First-principles data

| formula | symmetry | system | functional | atomic volume [Å³/atom] | experiment |
|---|---|---|---|---|---|
| Cu3Sn | Cmcm | - | DFT-r2SCAN | 14.0 | volume = 14.28 Å³/atom (293 K, diffraction) |
| PdHf5Sb3 | #193 | - | DFT-r2SCAN | 20.5 | - |
| RuZr6O | #2 | - | DFT-r2SCAN | 19.2 | - |
| Zr2Y3N4 | #164 | - | r²SCAN+rVV10 | 15.1 | - |
| KSbSe2 | #2 | - | r²SCAN+rVV10 | 30.2 | volume = 30.48 Å³/atom (diffraction) |
| In2PdSc | #139 | - | DFT-r2SCAN | 20.2 | - |
| TaSc4Cs4P7S28 | #1 | - | HSEsol | 26.4 | - |
| AlNiCo2Fe2 | #164 | - | DFT-r2SCAN | 11.6 | - |
| MoZn9Mg17O27 | #160 | - | DFT-r2SCAN | 9.6 | - |
| RhTbH3 | #63 | - | DFT-r2SCAN | 10.1 | - |
| AlZnSbTe | #160 | - | DFT-r2SCAN | 29.1 | - |
| HoMgNi | P-62m | - | DFT-r2SCAN | 19.5 | - |
| VTaN | #129 | - | DFT-r2SCAN | 11.5 | - |
| Y2Fe2Ni15 | R-3m | - | DFT-r2SCAN | 12.4 | - |
| Hf36C30F | C2/m | no spin | DFT-r2SCAN | 13.5 | - |
| TcFe4Al | P-1 | - | DFT-r2SCAN | 12.5 | - |
| Nb36CuSr5O96 | #1 | - | DFT-r2SCAN | 13.0 | - |
| Cu2InBSe4 | I-4 | - | DFT-PBEsol | 20.1 | - |
| Y8Si7O28S | #8 | - | r²SCAN0 | 12.8 | - |
| ZnTiHfN | #63 | - | DFT-r2SCAN | 13.6 | - |
| Zr2YN3 | #12 | - | DFT-r2SCAN | 12.8 | - |
| IrLaO4 | #14 | - | DFT-r2SCAN | 14.4 | - |
| InSc2S | #166 | - | DFT-r2SCAN | 20.9 | - |
| Al2GeSe | #122 | - | DFT-r2SCAN | 23.7 | - |
| D023 MnPd3 | I4/mmm | - | DFT-r2SCAN | 14.9 | volume = 14.83 Å³/atom (diffraction) |
| Ti2RhPb27O33 | #1 | - | r²SCAN+rVV10 | 18.2 | - |
| W5Nb2Ta5 | #12 | - | DFT-r2SCAN | 17.0 | - |
| cubic WNa2O4 | - | - | DFT-r2SCAN | 13.4 | volume = 13.59 Å³/atom (298 K, diffraction) |
| Hf4ON | #14 | - | r²SCAN+rVV10 | 15.1 | - |
| YBi2O4Br | P4/mmm | - | r²SCAN+rVV10 | 17.1 | volume = 17.10 Å³/atom (diffraction) |
| BaZn2O3 | Immm | - | DFT-r2SCAN | 13.4 | - |
| brownmillerite-type AlMnCa2O5 | - | - | DFT-r2SCAN | 11.9 | volume = 11.87 Å³/atom (diffraction) |